crystal & space group & system & measured & functional & remark & result \\
\hline
ZnSiN2(11-20) surface & P3m1 & 7.7 Å film & - & DFT (PBE) & - & valence band maximum below the vacuum level 5.20 eV \\
PtSSe & P-3m1 & 2D slab, 4 layers & - & PBE+D3(BJ) & - & cleavage energy Ecl 0.61 J m⁻² \\
TiBiAl2O6 & R3 & - & - & optB88-vdW & doubtful: it includes the strain energy of another functional's geometry & heat of formation -2.73 eV atom⁻¹ \\
YCuZn2 & Fm-3m & - & - & rSCAN & - & computed energy band gap 0.00 eV \\
YSc4InN6 & Cm & Sc-site Sn (Sn_Sc) (site 3 of 4), 1 in 8 & - & DFT (PBE) & - & computed max. energy gap near EF 0.880 eV; computed energy separation between the highest filled and lowest empty states 0.000 eV \\
FeAl & Pm-3m & - & formation enthalpy -50 kJ/mol (thermochemical measurement) & PET-OMat-S (machine-learned potential) & - & heat of formation -0.33 eV atom⁻¹ \\
NaLaCd4P4 & P2/m & - & - & DFT (PBEsol) & - & heat of formation -0.49 eV atom⁻¹ \\
NbMn & Cmmm & - & - & DFT (PBE) & - & net spin moment 0.32 μB per atom \\
Hf2ZrCN2 & Pm & - & - & optB88-vdW & doubtful: it includes the strain energy of another functional's geometry & E_mix (ref. Hf3CN2 and Zr3CN2, both P21/m) 2.098 meV/atom \\
NiCuIn(11-20) surface & P3m1 & 4.2 Å film & - & DFT (PBE) & - & D(E) averaged from about 0.2 eV below to about 0.2 eV above EF 0.691 states/eV per atom \\
GeSi3 & Pmc21 & (010) surface, 13.4 Å film, hydrogen-capped & - & r2SCAN meta-GGA & - & computed energy band gap 0.89 eV \\
TiN(110) surface & - & 8.9 Å film & - & DFT-LDA & - & N(EF) 0.383 states/eV per atom \\
InGa2Sb3(100) surface & I-4m2 & 8.8 Å film & - & DFT-LDA & - & CBM depth below vacuum 4.08 eV \\
MgNb2O5 & Cmcm & - & - & MACE-MPA-0 (machine-learned potential) & - & V/N 12.6 Å^3/atom \\
Li2Ga2Te3Se & Fmm2 & - & - & DFT (PBEsol) & - & transverse acoustic velocity vT in polycrystalline form 1.672 km/s; ΘD (elastic) 185.1 K \\
Zr2TiN3 & P-3m1 & - & - & MACE-MPA-0 (machine-learned potential) & - & V/N 11.4 Å^3/atom \\